Within GGA-PBEsol, Co2Ag (I4/mmm) is found to have a cell volume per atom of 12.6 Å³/atom.
Within r²SCAN, TaFe2 (Fd-3m) is found to have a cell volume per atom of 13.4 Å³/atom.
Mg7CuO8 (P4/mmm) was studied in MACE-MPA-0 (machine-learned potential), where its cell volume per atom equals 9.7 Å³/atom.
Co2Ni3Pt5Cu6 (P1) (P1 ordering, 59% unlike pairs) was studied in r²SCAN, where its cell volume per atom equals 12.7 Å³/atom.
In the lab, Pd2B (Pnnm) shows a volume of 12.47 Å³/atom (diffraction). Within PET-OMat-S (machine-learned potential), Pd2B (Pnnm) is found to have a cell volume per atom of 12.9 Å³/atom.
Within HSE06+D3, PICl6 (P-421m) (pressurized to 8 GPa) is found to have a cell volume per atom of 22.7 Å³/atom.
Within r²SCAN, SrAu4In2 (I4/mmm) is found to have a cell volume per atom of 21.5 Å³/atom.
VCo2Pt (P4/mmm) was studied in r²SCAN (remark: doubtful), where its cell volume per atom equals 12.4 Å³/atom.
Within r²SCAN, Nb2W5 (R-3m) (-1% isotropic strain within the (11-20) plane) is found to have a cell volume per atom of 16.3 Å³/atom.
RuAg6Pd2 (Immm) was studied in r²SCAN, where its cell volume per atom equals 16.5 Å³/atom.
HfSn2S4Se2 (P-3m1) was studied in MACE-MPA-0+D3(BJ) (machine-learned potential), where its cell volume per atom equals 23.1 Å³/atom.
Within r²SCAN, Au5Al (P4/mmm) (+0.8% biaxial strain in the (001) plane) is found to have a cell volume per atom of 17.3 Å³/atom.
Within GGA-PBEsol, SrCaPd2O6 (Amm2) (-0.8% strain applied along the [010] axis) is found to have a cell volume per atom of 11.6 Å³/atom.
Within SevenNet-0 (machine-learned potential), SnSb3 (Pmm2) is found to have a cell volume per atom of 31.5 Å³/atom.
Experimentally, CaH2 (Pnma) has a volume of 12.25 Å³/atom (150 K, diffraction). calcium hydride (Fm-3m) was studied in mBEEF, where its cell volume per atom equals 14.1 Å³/atom.
Within GGA-PBEsol, Sn5Ge4Si3 (P3m1) is found to have a cell volume per atom of 26.6 Å³/atom.